r2SCAN meta-GGA predicts that monoclinic HoScO3 in Cm has a density of 6.98 g/cm³ and an energy above competing phases of 45 meV/atom.
HSE06 hybrid DFT predicts that monoclinic AsSeI in P21/c has a calculated least direct gap of 2.12 eV.
r²SCAN+rVV10 predicts that T2-MgAl2C2 in P-3m1 has a net magnetic moment of 0.00 μB/atom.
r²SCAN+U gives Ac2MgVO6 in Pmna a largest atomic moment of 0.76 μB, a magnetisation of 0.00 T and a lead of parallel spins over the best other order of -42 meV per magnetic atom.
r²SCAN+U predicts that monoclinic NiFeVO5 in C2/c has a largest altermagnetic splitting of 0.35 eV, a mean altermagnetic splitting of 0.076 eV and a lead of the best altermagnetic order over the best other of 22.4 meV per magnetic atom.
r2SCAN meta-GGA gives triclinic MgS2O7 in P-1 a net magnetic moment of 0.00 μB/atom.
HSE06 hybrid DFT gives orthorhombic Mg3WN4 in Pmn21 a calculated band gap of 4.83 eV.
HSEsol gives orthorhombic RbKS in Pnma a volume of 31.4 Å³/atom.
r2SCAN meta-GGA gives BaRu2O5F2 in C2 a calculated least direct gap of 1.08 eV.
HSE06 hybrid DFT gives monoclinic BeV2O6 in C2/c a calculated band gap of 4.23 eV.
r2SCAN meta-GGA gives hexagonal MnPdP in P-62m a formation energy of -0.54 eV/atom.
r2SCAN meta-GGA predicts that monoclinic Pd7Se2 in P21/c has a volume of 15.8 Å³/atom. As measured, Pd7Se2 (P21/c) has a volume of 15.46 Å³/atom (diffraction).
HSE06 hybrid DFT predicts that cubic RbAgPdF6 in F-43m has a calculated least direct gap of 2.27 eV.
r2SCAN meta-GGA predicts that tetragonal CaWO4 has a volume of 13.0 Å³/atom. Experimentally, it has a volume of 13.04 Å³/atom (298 K, diffraction).
r2SCAN meta-GGA predicts that cubic Fe2MnGe in Fm-3m has a net magnetic moment of 0.00 μB/atom. Measurements on Fe2MnGe (alloy, P63/mmc) find a saturation moment per atom of 1.275 μB (10 K, SQUID magnetometry up to 5 T).
DFT (PBE) predicts that Rb2Au2Hg in Ibam has a density of 6.31 g/cm³, an energy above competing phases of 56 meV/atom and a cohesive energy of 1.80 eV/atom.